Calculated properties

[GW (G0W0 from LDA)] cubic SrTiO3, +0.75% shear strain between [110] and [001]: calculated direct gap E_g,dir = 3.734 eV; vs observed: unstrained SrTiO3 (cubic perovskite, Pm-3m): smallest direct gap 3.75 eV (Γ-Γ)
[SevenNet-l3i5 (machine-learned potential)] ordered Mg0.375Cd0.125Zn0.5O in Pm, monoclinic, +1% uniaxial strain along [001]: cell volume per atom = 13 A^3/atom
[CHGNet 0.3.0+D3(BJ) (machine-learned potential)] ordered In0.5Al0.5N in R-3m, rhombohedral, +1% biaxial strain in the (0001) plane: cell volume per atom = 11 A^3/atom
[PBEsol] white tin (Sn): cell volume per atom = 27 A^3/atom; vs observed: volume 27.05 Å³/atom (diffraction)
[PBE] A15 V3Ga in Pm-3n, cubic, +1.8% shear strain between [001] and [110]: net spin moment = 0.2 μ_B/atom
[PBEsol] Cs2AgPBr6 in P4/mmm, tetragonal: E_f = -1.1 eV/atom
[PBEsol] InSb: Vickers hardness predicted by an empirical model = 3.122 GPa, longitudinal wave speed c_L in a polycrystal = 3.518 km s⁻¹, transverse wave speed c_T in a polycrystalline solid = 1.911 km s⁻¹, Debye characteristic temperature from elastic data = 194.6 K; vs observed: Knoop hardness 223 kgf/mm² (zincblende, 300 K), longitudinal speed of sound 3.8 km/s, transverse speed of sound 1.91 km/s (293 K), Debye temperature 205 K
[PBE] AuSbS2 in R-3m, rhombohedral: a = 3.978 Å, c-axis lattice parameter = 18.34 Å, mass per unit volume = 7.589 g/cm³, average nearest-neighbor distance = 2.741 Å